formula & space group & system & experiment & functional & remark & result \\
\hline
InLa2Si2 & #55 & - & - & r2SCAN+rVV10 & - & net spin moment 0.00 Bohr magnetons per atom \\
Ca3Ga2O6 & P21 & - & - & Meep, on r2SCAN with the gap of HSE06 & - & wire-grid polarization extinction ratio (PER) at 193 nm 7.3 dB; transmittance of the wire-grid polarizer at 193 nm 63 % \\
4Hb-tantalum disulphide & - & - & TaS2 (phase not stated): formation enthalpy -354 kJ/mol, or -1.223 eV/atom (298.15 K) & r2SCAN+rVV10 & - & E_form -1.21 eV/atom \\
lithium hexatitanate & #12 & - & band gap 3.52 eV (powder) & DFT-HSE06 & - & calculated energy band gap 4.63 eV \\
Ag3YSe3 & #162 & - & - & DFT-HSE06 & - & clamped-ion dielectric permittivity ε(∞) 7.61; lowest zone-centre optical mode frequency 34 1/cm; top of the phonon spectrum at Γ with the LO–TO correction applied 204 1/cm \\
Pd3Cs2Se4 & #69 & - & - & r2SCAN+rVV10 & - & average volume per atom 28.2 Å³ per atom \\
Nb12O29 & C2/m & (001) surface & - & DFT-r2SCAN & - & electron work function 3.27 eV \\
ZnAu2Mg3 & #164 & - & - & DFT-r2SCAN & - & average volume per atom 17.4 Å³ per atom \\
Al2Co21B6 & #225 & - & - & DFT-r2SCAN & - & net spin moment 0.90 Bohr magnetons per atom \\
Rh2ZrSi & Cmcm & - & - & DFT-r2SCAN & - & crystal density 8.80 g/cc; energy above the lowest-energy combination of other phases 22 meV atom⁻¹; cohesive energy 6.34 eV/atom; DOS at the Fermi level 0.52 per eV per atom \\
ZnCd2Te2S & #36 & - & - & AMSET without the carriers' screening of phonons (r2SCAN's bands fitted to HSE06's, with spin-orbit coupling) & - & n-type carrier mobility at 600 K computed with AMSET 156 cm²/(V s); n-type PF_max at 600 K calculated with AMSET 4.7 μW/(cm K²); S (AMSET, ne = 10¹⁹ cm⁻³, T = 600 K) -153 μV/K; peak n-type ZT at 600 K with an assumed lattice thermal conductivity 0.23; electron mobility μe at 600 K along the second-highest-mobility axis (AMSET) 153 cm²/(V s); electron POP scattering rate at 600 K (undoped crystal) 75.3 per ps \\
GaCu2BS4 & #82 & - & - & r2SCANh & - & average volume per atom 16.3 Å³ per atom \\
PZT 40/60 & #35 & - & - & DFT-r2SCAN & - & pressure coefficient of the highest zone-center phonon frequency 6.27 cm⁻¹ per GPa; mode Grüneisen parameter of the highest-frequency zone-center phonon 0.70; pressure coefficient of the highest-frequency Raman-active mode 6.27 cm⁻¹ per GPa; bulk modulus from hydrostatic compression 86 GPa; maximum zone-center phonon frequency without the nonanalytic correction 769 1/cm \\
TiCa2O4 & #55 & (101) facet & - & DFT-r2SCAN & - & γ_surf 0.92 J/m² \\
BeY3Ge2 & #62 & - & - & r2SCAN+rVV10 & - & E_form -0.81 eV/atom \\
Ga3Ru4W & #229 & - & - & rev-vdW-DF2 & - & net spin moment 0.00 Bohr magnetons per atom \\
Co2Fe13 & #12 & - & - & r2SCAN, with independent particles & - & extinction coefficient κ of the film at a wavelength of 365 nm 2.90; n_film(365 nm) 2.97 \\
Al2SiS & #122 & - & - & DFT-HSE06 & - & calculated energy band gap 1.75 eV \\
SrSeO4 & P21/c & - & volume 14.52 Å³/atom (diffraction) & r2SCAN+rVV10 & - & average volume per atom 14.3 Å³ per atom \\
ScCoTe & #216 & temperature: 300 & - & Boltzmann equation in the hybrid HSE06 & - & average κL at 300 K (HSE06, BTE) 16.81 W/m-K; lowest principal lattice thermal conductivity (LTC) at 300 K from an HSE06 phonon BTE calculation 16.81 W/m-K; κL anisotropy (max/min) at 300 K from the HSE06 phonon BTE 1.00; average phonon broadening relative to mode frequency at 300 K from the BTE with the HSE06 hybrid functional 0.40 %; proportion of lattice thermal conductivity due to interband phonon tunnelling at 300 K (Boltzmann transport, HSE06) 0.37 % \\
Ga4In2O9 & #165 & - & - & r2SCAN+rVV10 & - & phonon mean free path at 50% cumulative lattice thermal conductivity at 300 K (BTE, r2SCAN) 48.4 nm; Γ_4ph/Γ_total of heat-carrying phonons at 300 K (r2SCAN, BTE) 5.3 % \\
Mg2GaAsN4 & Pmn21 & - & - & Boltzmann equation in r2SCAN & - & relative coherence contribution to the lattice thermal conductivity at 300 K (BTE, r2SCAN) 0.38 %; κL,max/κL,min at 300 K (r2SCAN, BTE) 1.46; lowest directional κL at 300 K (r2SCAN, phonon BTE) 45.55 W/m-K; r2SCAN BTE mode-averaged phonon linewidth normalized by frequency at 300 K 0.52 %; direction-averaged lattice contribution to the thermal conductivity at 300 K from Boltzmann transport theory at the r2SCAN level 59.09 W/m-K; direction-averaged κL (r2SCAN, 300 K, 20 nm grains) 9.16 W/m-K \\
TaTiO4 & #109 & - & - & r2SCAN+U & - & calculated Eg^dir 1.27 eV; calculated band gap with SOC 1.22 eV \\
Ca3Ga2N4 & C2/c & - & - & DFT-r2SCAN & - & net spin moment 0.00 Bohr magnetons per atom \\
gadolinium indate & #62 & temperature: 300 & - & Boltzmann equation in r2SCAN & without scattering by spins & direction-averaged lattice contribution to the thermal conductivity at 300 K from Boltzmann transport theory at the r2SCAN level 1.90 W/m-K; lattice thermal conductivity along the least conductive direction at 300 K (r2SCAN) 1.69 W/m-K; κL,max/κL,min at 300 K (r2SCAN, BTE) 1.21 \\
Fe4Co & I4/mmm & - & - & DFT-r2SCAN & - & maximum local moment m_max 2.90 μ_B; Js 2.51 T; magnitude of the spin polarisation of the Fermi-level density of states 39 %; energy change from FM to the most stable non-FM ordering 151 meV per magnetic atom \\
Rh2Se3 & #60 & - & - & Meep, on r2SCAN & - & polarization extinction ratio (PER) of the wire grid at 365 nm 35.8 dB; transmission of the wire grid at 365 nm 65 % \\
Zr3O3N2 & #63 & - & - & r2SCAN+rVV10 & - & modulus of elasticity in shear 74 GPa; Young's modulus 196 GPa \\
Tl2Ho5Sb2 & #64 & - & - & DFT-PBEsol & - & crystal density 10.10 g/cc; energy above the lowest-energy combination of other phases -13 meV atom⁻¹; DOS at the Fermi level 0.92 per eV per atom \\
Al4CuCe & #63 & - & - & DFT-r2SCAN & - & net spin moment 0.00 Bohr magnetons per atom \\
rock-salt strontium monosulfide & - & - & - & DD-RSH-CAM with spin-orbit coupling & - & calculated smallest vertical gap relative to the band gap Eg, both from DD-RSH-CAM 0.53 eV \\
Zn2BaO3 & #36 & (010) facet & - & DFT-r2SCAN & - & IP 4.74 eV \\